First-principles data

r²SCAN+rVV10 run on DyICl2 (space group C2/m) finished: V/N = 34 Å^3/atom
r2SCAN meta-GGA run on ordered Cd0.25Zn0.75Te (space group P-43m, #215) finished: D_calc = 5.63 g/cc, ΔE vs. competing phases = 12 meV per atom, E_coh = 2.38 eV atom⁻¹
r²SCAN+U run on double perovskite La2MnTiO6 finished: enthalpy of formation = -3.4 eV atom⁻¹
HSE06 hybrid DFT run on SrCa2(PO4)2 (space group R-3) finished: theoretical Eg (direct) = 7.78 eV, D_calc = 3.82 g/cc, ΔE vs. competing phases = 28 meV per atom
r2SCAN meta-GGA run on bcc Fe (space group Im-3m, #229) finished: V/N = 12 Å^3/atom [measured: volume 11.64 Å³/atom (10 K, diffraction)]
Slack's formula on r²SCAN's elastic constants run on La3AlO6 (space group Cmc21) finished: phonon thermal conductivity at T = 300 K (Slack model) = 2.9 W/m-K
HSE06 hybrid DFT run on Cd2GeO4 (space group R-3, #148) finished: magnetization M = 0.0 μB/atom
HSE06+D3 run on InSbS3 (space group Pnma) finished: theoretical Eg (direct) = 2.16 eV, bandgap calculated with spin–orbit coupling (SOC) = 2.01 eV, D_calc = 4.92 g/cc, ΔE vs. competing phases = -12 meV per atom
r²SCAN+U run on clinopyroxene CaCoSi2O6 finished: magnetization M = 0.0 μB/atom
r²SCANh run on pyrochlore Hg2Nb2O7 finished: enthalpy of formation = -2.0 eV atom⁻¹
r²SCAN+U+rVV10 run on Ga2VO4 (space group Imma, #74) (remark: without scattering by electrons or spins) finished: κL along a at 300 K (BTE, r2SCAN+U) = 24.43 W/m-K, lattice contribution to the thermal conductivity along b at 300 K (Peierls–Boltzmann equation, r2SCAN with a Hubbard U correction) = 24.65 W/m-K, r²SCAN+U Boltzmann transport lattice thermal conductivity κ_lat along [001] at 300 K = 27.42 W/m-K, average κL at 300 K without isotope scattering (r2SCAN+U, phonon BTE) = 25.74 W/m-K, maximum directional κL at 300 K from the r2SCAN+U phonon Boltzmann transport equation = 27.42 W/m-K
r2SCAN meta-GGA run on Ca2LaTaO6 (space group Pc) finished: modulus of rigidity (G) = 67 GPa, Young's modulus E = 174 GPa
a model fitted to full electron-phonon transport (PBEsol, on bands fitted to HSE06's, with spin-orbit coupling) run on sulvanite Cu3NbS4 (space group P-43m, #215) finished: peak directionally averaged thermoelectric power factor for holes, predicted by a model fit to full matrix elements = 39 μW/(cm K²)
strained cells' levels (r²SCAN, without spin-orbit coupling) run on HgZn2Se3 (space group Cc) finished: electron deformation potential = 5.5 eV
r²SCAN+rVV10 run on (131) LaAg2Sb2 surface (space group Cmcm, #63) finished: γ_surf = 0.9 J/m2
r2SCAN meta-GGA run on Cu23Ag17 (space group P1), (011) surface finished: γ_surf = 1.2 J/m2